Simulation summary

InGaAlN3 (P63mc), Pb substituting for In, 1 in 8
functional: r²SCAN
theoretical largest eigenvalue gap in the neighborhood of the Fermi level: 0.746 eV
theoretical occupied-unoccupied gap: 0.000 eV

rutile germanium dioxide, boron-on-germanium substitution, 6.25% B
functional: HSE06
theoretical largest eigenvalue gap in the neighborhood of the Fermi level: 2.161 eV
theoretical occupied-unoccupied gap: 1.600 eV
cell spin magnetic moment: 1 μB
largest atomic spin magnetic moment: 0.771 μB
experimental value: undoped GeO2 (rutile, P42/mnm): band gap 4.68 eV (10 K, optical absorption)

Mg2GaAl3O8 (R3m, rhombohedral)
functional: HSE06
theoretical largest eigenvalue gap in the neighborhood of the Fermi level: 5.473 eV
theoretical occupied-unoccupied gap: 5.473 eV

InAl2As3 (Cmc2_1, orthorhombic), neutral aluminum on the arsenic site (next to 2 Al and 2 In), 36-atom cell
functional: HSE06
theoretical largest eigenvalue gap in the neighborhood of the Fermi level: 1.021 eV
theoretical occupied-unoccupied gap: 0.000 eV

MgCu2SiTe4 (I-42m, tetragonal)
functional: DD-r2SCANH+SOC
theoretical largest eigenvalue gap in the neighborhood of the Fermi level: 1.416 eV
theoretical occupied-unoccupied gap: 1.416 eV

In2Al4AsSb5 (P1, triclinic), magnesium-on-indium substitution (next to 1 As and 3 Sb), 1 in 4
functional: GAM
theoretical largest eigenvalue gap in the neighborhood of the Fermi level: 0.332 eV
theoretical occupied-unoccupied gap: 0.000 eV

Al4PAs3 (Pm, monoclinic)
functional: rVV10
theoretical largest eigenvalue gap in the neighborhood of the Fermi level: 1.632 eV
theoretical occupied-unoccupied gap: 1.632 eV

In2Ga4Te5Se, iodine-on-tellurium substitution (site 3 of 5) in a sheet, 1 in 15
functional: LDA
theoretical largest eigenvalue gap in the neighborhood of the Fermi level: 1.295 eV
theoretical occupied-unoccupied gap: 0.000 eV

NbW2ReSe8 (Imm2, orthorhombic), neutral tungsten vacancy, 24-atom cell
functional: N12-SX
theoretical largest eigenvalue gap in the neighborhood of the Fermi level: 0.228 eV
theoretical occupied-unoccupied gap: 0.228 eV

Ga4Al4P7As (P1, triclinic), neutral aluminum on the gallium site (site 2 of 4), 32-atom cell
functional: HSE06
theoretical largest eigenvalue gap in the neighborhood of the Fermi level: 2.218 eV
theoretical occupied-unoccupied gap: 2.218 eV

Y2SSeH2 (P-3m1, trigonal)
functional: DD-r2SCANH
theoretical largest eigenvalue gap in the neighborhood of the Fermi level: 3.202 eV
theoretical occupied-unoccupied gap: 3.202 eV

CaIrO3-type sodium nickel fluoride, neutral fluorine vacancy (site 1 of 2), 30-atom cell
functional: HSEsol
remark: not the ground state; doubtful
theoretical largest eigenvalue gap in the neighborhood of the Fermi level: 2.393 eV

melilite-type strontium zinc silicate, lead-on-silicon substitution, 1 in 8
functional: DD-r2SCANH
theoretical largest eigenvalue gap in the neighborhood of the Fermi level: 6.071 eV
theoretical occupied-unoccupied gap: 6.071 eV

3R β-CuCNS (R3m, rhombohedral), cadmium-on-copper substitution, 12.5% Cd
functional: HSE06
theoretical largest eigenvalue gap in the neighborhood of the Fermi level: 2.234 eV
theoretical occupied-unoccupied gap: 0.000 eV
experimental value: undoped CuCNS (beta, hexagonal (rhombohedral), R3m): band gap 3.6 eV (powder, UV-visible absorption)

keatite (silica), fluorine-on-oxygen substitution (site 1 of 3), 1 in 24
functional: r2SCAN+rVV10
theoretical largest eigenvalue gap in the neighborhood of the Fermi level: 2.832 eV
theoretical occupied-unoccupied gap: 2.357 eV
experimental value: undoped SiO2 (phase not stated): band gap 9.0 eV (300 K)

UN2 (Fm-3m), As substituting for N, 1 in 32
functional: BEEF-vdW
theoretical largest eigenvalue gap in the neighborhood of the Fermi level: 0.454 eV
theoretical occupied-unoccupied gap: 0.454 eV

Al4As3Sb (Cm, monoclinic), cadmium-on-aluminum substitution (site 3 of 6), 1 in 24
functional: LDA
theoretical largest eigenvalue gap in the neighborhood of the Fermi level: 1.064 eV
theoretical occupied-unoccupied gap: 0.000 eV

Ga4Al4AsSb7 (Cm, monoclinic), magnesium-on-aluminum substitution (site 4 of 4), 1 in 12
functional: HSE06
theoretical largest eigenvalue gap in the neighborhood of the Fermi level: 0.935 eV
theoretical occupied-unoccupied gap: 0.000 eV

chalcopyrite silver aluminum telluride, tin-on-tellurium substitution, 1 in 16
functional: HSE06
remark: doubtful
theoretical largest eigenvalue gap in the neighborhood of the Fermi level: 0.969 eV
experimental value: undoped AgAlTe2 (chalcopyrite, I-42d): band gap 2.35 eV

In2Al5Sb7 (Imm2, orthorhombic)
functional: HSE06
theoretical largest eigenvalue gap in the neighborhood of the Fermi level: 1.527 eV
theoretical occupied-unoccupied gap: 1.527 eV

NiHgF6 (R-3)
functional: HSE06
theoretical largest eigenvalue gap in the neighborhood of the Fermi level: 3.187 eV
theoretical occupied-unoccupied gap: 3.187 eV

ScBi3S6 (P2_1/m, monoclinic), neutral scandium vacancy, 40-atom cell
functional: HSE06
theoretical largest eigenvalue gap in the neighborhood of the Fermi level: 1.567 eV
theoretical occupied-unoccupied gap: 0.000 eV

sodium sulfite (P-3, trigonal), neutral sulfur vacancy, 36-atom cell
functional: r2SCAN0
theoretical largest eigenvalue gap in the neighborhood of the Fermi level: 2.671 eV
theoretical occupied-unoccupied gap: 0.000 eV
cell spin magnetic moment: 4 μB
largest atomic spin magnetic moment: 1.274 μB

Cd2Zn5S6Te (R3m, rhombohedral), neutral cadmium vacancy (site 2 of 2), 42-atom cell
functional: HSE06
theoretical largest eigenvalue gap in the neighborhood of the Fermi level: 1.436 eV
theoretical occupied-unoccupied gap: 0.000 eV

Cd3Hg2Se5 (R3m, rhombohedral)
functional: HSE06
theoretical largest eigenvalue gap in the neighborhood of the Fermi level: 0.667 eV
theoretical occupied-unoccupied gap: 0.667 eV

Ga3Al4BN8 (Cm, monoclinic), neutral aluminum vacancy (site 3 of 3), 32-atom cell
functional: r2SCANh
remark: doubtful: the cell, or its vacuum, may be too small for this result
theoretical largest eigenvalue gap in the neighborhood of the Fermi level: 2.260 eV
theoretical occupied-unoccupied gap: 1.324 eV
cell spin magnetic moment: 1 μB
largest atomic spin magnetic moment: 0.454 μB

silver tetracyanoborate (P-43m, cubic), gold-on-silver substitution, 1 in 4
functional: HSE06
theoretical largest eigenvalue gap in the neighborhood of the Fermi level: 5.123 eV
theoretical occupied-unoccupied gap: 5.123 eV

Y3ScO6 (R-3, rhombohedral)
functional: B3LYP
theoretical largest eigenvalue gap in the neighborhood of the Fermi level: 6.542 eV
theoretical occupied-unoccupied gap: 6.542 eV

GeRhTe3, neutral rhodium on the tellurium site in a sheet, 30-atom cell
functional: HSE06
remark: doubtful: a missing or small moment may come from starting with too little spin, or none
theoretical largest eigenvalue gap in the neighborhood of the Fermi level: 1.160 eV
theoretical occupied-unoccupied gap: 0.000 eV

NaAu3HfTe4 (P-43m), neutral Te vacancy, 36-atom cell
functional: r²SCAN
theoretical largest eigenvalue gap in the neighborhood of the Fermi level: 0.568 eV
theoretical occupied-unoccupied gap: 0.568 eV

scandium(III) sulfide (C2/c, monoclinic)
functional: PBEsol
theoretical largest eigenvalue gap in the neighborhood of the Fermi level: 0.795 eV
theoretical occupied-unoccupied gap: 0.795 eV
experimental value: Sc2S3 (Fddd): band gap 2.8 eV

Cd3Zn4SSe6 (Cm, monoclinic), indium-on-cadmium substitution (site 1 of 3), 11.1% In
functional: PBEsol
theoretical largest eigenvalue gap in the neighborhood of the Fermi level: 0.691 eV
theoretical occupied-unoccupied gap: 0.000 eV